GGA-PBEsol run on MnB2 in P6/mmm, -0.8% biaxial strain in the (0001) plane finished: lattice constant a = 2.964 Å, unit cell dimension c = 2.903 Å, ρ_calc = 5.755 g/cm³, ⟨dNN⟩ = 1.889 Å, distance from manganese to the closest atom in its first coordination shell = 2.244 Å, longest Mn–neighbour distance in the first coordination sphere = 2.244 Å [measured: unstrained MnB2 (P6/mmm): a = 3.006, c = 3.038 Å (powder, 300 K, X-ray diffraction); unstrained MnB2 (hexagonal, P6/mmm): density = 5.3 g/cm³ (298 K)]
GGA-PBE run on TiGeO4 in P-4m2, at 2 GPa finished: lattice constant a = 3.315 Å, unit cell dimension c = 5.497 Å, ρ_calc = 5.072 g/cm³, ⟨dNN⟩ = 1.860 Å, distance from germanium to the closest atom in its first coordination shell = 1.859 Å, longest Ge–neighbour distance in the first coordination sphere = 1.859 Å
GGA-PBEsol run on SnGeS2 in R-3m finished: lattice constant a = 3.909 Å, unit cell dimension c = 19.31 Å, ρ_calc = 4.981 g/cm³, ⟨dNN⟩ = 2.738 Å
GGA-PBEsol run on 51R-carborundum finished: lattice constant a = 3.081 Å, unit cell dimension c = 128.5 Å, ρ_calc = 3.216 g/cm³, ⟨dNN⟩ = 1.886 Å, shortest distance between silicon and a neighbouring atom = 1.885 Å [measured: a = 3.08, c = 129 Å (51R), density = 3.218 g/cm³ (51R, 300 K)]
GGA-PBE run on Ti2Nb3VN6 in Cm finished: lattice constant a = 9.738 Å, lattice constant b = 4.315 Å, unit cell dimension c = 6.095 Å, ρ_calc = 6.965 g/cm³, ⟨dNN⟩ = 2.100 Å, lattice angle β of the conventional cell = 108.5 degrees
PBE+D3(BJ) run on Mo2S3Se in Pmm2, +3.6% isotropic strain within the (010) plane finished: lattice constant a = 3.294 Å, lattice constant b = 12.12 Å, unit cell dimension c = 5.702 Å, ρ_calc = 5.357 g/cm³, ⟨dNN⟩ = 2.445 Å, distance from molybdenum to the closest atom in its first coordination shell = 2.411 Å
rev-vdW-DF2 run on PdSeS in Pca21, -1% biaxial strain in the (001) plane finished: lattice constant a = 5.721 Å, lattice constant b = 5.628 Å, unit cell dimension c = 7.568 Å, ρ_calc = 5.927 g/cm³, ⟨dNN⟩ = 2.295 Å, distance from selenium to the closest atom in its first coordination shell = 2.272 Å
DFT-LDA run on Ti3SnO8 in C2/m finished: lattice constant a = 9.187 Å, lattice constant b = 5.981 Å, unit cell dimension c = 4.616 Å, ρ_calc = 5.111 g/cm³, ⟨dNN⟩ = 1.944 Å, lattice angle β of the conventional cell = 90.03 degrees
r2SCAN meta-GGA run on RhCuAl4 in Cmmm, 10 GPa finished: lattice constant a = 5.374 Å, lattice constant b = 8.243 Å, unit cell dimension c = 4.125 Å, ρ_calc = 4.987 g/cm³, ⟨dNN⟩ = 2.457 Å, distance from aluminum to the closest atom in its first coordination shell = 2.453 Å
r2SCAN meta-GGA run on In2Ga2AlAs5 in Cm finished: lattice constant a = 21.52 Å, lattice constant b = 4.126 Å, unit cell dimension c = 5.832 Å, ρ_calc = 5.133 g/cm³, ⟨dNN⟩ = 2.486 Å, lattice angle β of the conventional cell = 105.7 degrees
GGA-PBEsol run on CoNi2Si6 in Immm, -1% isotropic strain within the (001) plane finished: lattice constant a = 3.744 Å, lattice constant b = 5.279 Å, unit cell dimension c = 11.43 Å, ρ_calc = 5.069 g/cm³, ⟨dNN⟩ = 2.293 Å, distance from silicon to the closest atom in its first coordination shell = 2.289 Å
GGA-PBEsol run on CdTiSb2 in R3m finished: lattice constant a = 4.479 Å, unit cell dimension c = 17.78 Å, ρ_calc = 6.513 g/cm³, ⟨dNN⟩ = 2.748 Å